{"compound": "ordered InSe0.5S0.5", "space_group": "R3m, No. 160", "method": "PET-OMAD-S (machine-learned potential)", "remark": "without LO-TO splitting", "top optical phonon [cm-1]": 212}
{"compound": "V3Au2", "space_group": "I4/mmm, No. 139", "method": "PET-OMat-S (machine-learned potential)", "volume [Å³/atom]": 15.2}
{"compound": "cubic spinel Ge3N4", "system": "at 5 GPa", "measured": "Ge3N4 (Fd-3m) at ambient pressure: refractive index = 2.4 (Brillouin scattering combined with laser ultrasonics)", "method": "GGA-PBEsol", "lowest optical phonon at the zone centre (negative if imaginary) [cm⁻¹]": 151.8, "mean electronic relative permittivity": 6.757, "long-wavelength refractive index (mean over directions)": 2.599, "birefringence (extraordinary less ordinary index)": 0.000}
{"compound": "Hf4BN3", "space_group": "Pm-3m, No. 221", "method": "GGA-PBEsol", "Poisson's ratio (Hill average)": 0.222, "longitudinal speed of sound in a polycrystal [km/s]": 6.078, "transverse speed of sound in a polycrystal [km/s]": 3.632, "elastic Debye temperature [K]": 525.3}
{"compound": "YAu5", "space_group": "P6/mmm, No. 191", "method": "r2SCAN+SOC", "density of states within about 0.2 eV of the Fermi level [states/eV per atom]": 0.399}
{"compound": "NaLiCu2S2", "space_group": "Imm2, No. 44", "method": "GGA-PBEsol", "energy of formation [eV/atom]": -0.69}
{"compound": "LiInO2", "space_group": "I-42d, No. 122", "method": "MACE-MPA-0 (machine-learned potential)", "remark": "without LO-TO splitting", "top optical phonon [cm-1]": 565}
{"compound": "CaCo2Si2", "space_group": "I4/mmm", "method": "r²SCAN", "phonon-limited resistivity at 300 K [μΩ cm]": 11.5}